First-principles data

compound	space group	system	theory	remark	average volume per atom [Å^3/atom]	experiment
NiFe7	Im-3m	-1.6% biaxial strain in the (111) plane	CHGNet 0.3.0 (machine-learned potential)	-	11.3	-
ordered Hg0.8Zn0.2Te	I-4m2	+2.25% biaxial strain in the (110) plane	Stillinger-Weber (force field)	-	33.1	-
CSi7	R3m	-	GFN1-xTB (tight binding)	-	19.3	-
Ir2FeSn	Fm-3m	-	DFT-PBEsol	-	15.0	-
ordered Ba0.5Sr0.5TiO3	Pmm2	-	rigid-ion Morse (force field)	doubtful	12.4	-
W4SSe6Te	Cm	-	GFN1-xTB (tight binding)	-	18.6	-
Mg4BaSi3	P4/mmm	-	DFT-PBE	-	23.0	volume = 22.90 Å³/atom (293 K, diffraction)
B2 GaCo	-	-	SevenNet-0 (machine-learned potential)	-	12.0	volume = 11.98 Å³/atom (diffraction)
GeSiO4	P21/c	+1.5% uniaxial strain along [001]	rigid-ion Morse (force field)	-	8.9	-
YLu	R-3m	-	DFT-PBEsol	-	28.9	-
NiCoFe	P3m1	+1.5% uniaxial strain along [0001]	DFT-PBEsol	-	10.7	-
K2NaNb3Se9	P3m1	-	DFT-PBE	-	27.8	-